Computed values

crystal; symmetry; case; measured; theory; calculated band gap [eV]
InGa6AlN8; P-42m; +1.2% biaxial strain in the (001) plane; -; revPBE; 1.49
C14 Laves phase TiFe2; P63/mmc; -3% biaxial strain in the (0001) plane; -; AM05; 0.00
BN; Fmm2; ε_[100] = +1.2%, uniaxial; unstrained BN (hexagonal, P63/mmc): band gap = 6.4 eV (approximate); HSE06; 4.67
Hf3ZrO8; P-4m2; -; -; r2SCAN0; 7.20
HfTiO4; C2; -1% (001) biaxial strain; HfTiO4 (orthorhombic, Pbcn): optical gap = 3.42 eV (film, annealed, indirect allowed transition, XPS Hf:Ti 0.38:0.62, optical absorption); optB88-vdW; 2.42
SnMoSe4; P-6m2; -; -; HSEsol; 0.00
Ba2ScTaO6; P4/mmm; -; Ba2ScTaO6 (Fm-3m): band gap = 4.66 eV (powder, diffuse reflectance); HSE06; 2.37
Pb2ZrSnO6; Amm2; +2% (001) biaxial strain; -; PBE; 2.28
W3Sb7; Im-3m; -; -; revTPSS; 0.00
Pb3SnO; Pm-3m; -; -; LDA; 0.00
Bi2OSCl2; P-4m2; -; -; rev-vdW-DF2; 1.19
In3Ga2AlP6; Cm; -; -; HSE06@PBE; 1.97
ZrTi3O8; P-4m2; -1.2% (001) biaxial strain; -; LDA; 2.02
YScSi2O7; C2; -; -; PBEsol; 4.77
Sc2BiAlO6; R3; -; -; r2SCAN+rVV10; 3.09
AlIn2GaO6; R3; -; -; PBE; 1.89